tetragonal La2Ag3CuAl4 (#115)
functional: optB88-vdW
energy of formation: -0.40 eV/atom

orthorhombic NbSiC2 (#31), (100) surface, d_slab = 7.9 Å
functional: MVS
calculated band gap: 0.00 eV

Fr2Se, (110) film, about 15 Å thick
functional: hybrid DFT (HSE06)
ionization energy: 3.50 eV

Sn2SeSO10 (C2)
functional: DFT-PBEsol
bulk modulus: 57 GPa

monoclinic Sn3Ge7Si2 (#5), neutral Ge on the Si site, calculated in a cell of 36 atoms
functional: hybrid DFT (HSE06)
density of states within about 0.4 eV of the Fermi level: 0.021 states/eV per atom

rhombohedral Pd3NiSe6 (#146)
functional: HSE12s
density of states within about 0.4 eV of the Fermi level: 0.418 states/eV per atom

Hf2CSe (R3m)
functional: PET-OMAD-S (machine-learned potential)
remark: without LO-TO splitting
top optical phonon: 558 cm-1

orthorhombic HgZnSeTe (#31)
functional: hybrid DFT (HSE06)
remark: doubtful: it includes the strain energy of another functional's geometry
energy of formation: -0.50 eV/atom

tetragonal La4Fe2AlGaC2 (#139)
functional: hybrid DFT (HSE06)
remark: doubtful
shear modulus (Hill average): 41.14 GPa
Young's modulus (Hill average): 103.6 GPa
highest zone-centre vibration of the computed cell: 663.2 cm⁻¹
Poisson's ratio (Hill average): 0.260

YSc7N8 (Fm-3m), neutral Y-on-Sc antisite (site 1 of 2), 32-atom cell
functional: hybrid DFT (HSE06)
calculated widest gap near the Fermi level: 0.871 eV
calculated gap between filled and empty levels: 0.871 eV

FeNi6Ge (P4/mmm), Pt substituting for Fe, 1 in 4
functional: PET-OMat-S (machine-learned potential)
substitution energy: 0.27 eV

monoclinic NiAg2Cu2Ir2 (#8)
functional: DFT (LDA)
density of states within about 0.4 eV of the Fermi level: 1.158 states/eV per atom

Y2ScIn2 (P4/mbm)
functional: BEEF-vdW
density of states within about 0.2 eV of the Fermi level: 0.980 states/eV per atom

rock-salt SrO (#225), Ce incorporated on the Sr sublattice, 1 in every 16 substituted
functional: B1WC
remark: doubtful: the moment doesn't fit the electron count, so bands are partly filled on this k-mesh
calculated widest gap near the Fermi level: 2.800 eV
calculated gap between filled and empty levels: 0.000 eV
net spin moment of the cell: 1 μB
largest spin moment on one atom: 0.959 μB
experiment: undoped SrO (Fm-3m): band gap 5.7 eV

triclinic CuAsO2 (#2), sheet, 2L
functional: HSE06+D3(BJ)
calculated smallest direct gap: 2.701 eV
hole mass (harmonic mean over directions): 0.848 m_e

monoclinic Sc6AsS5 (#12)
functional: DFT-PBEsol
density of states within about 0.4 eV of the Fermi level: 0.468 states/eV per atom
shear modulus (Hill average): 59.72 GPa
Young's modulus (Hill average): 150.9 GPa
Poisson's ratio (Hill average): 0.263
longitudinal speed of sound in a polycrystal: 6.824 km/s
transverse speed of sound in a polycrystal: 3.868 km/s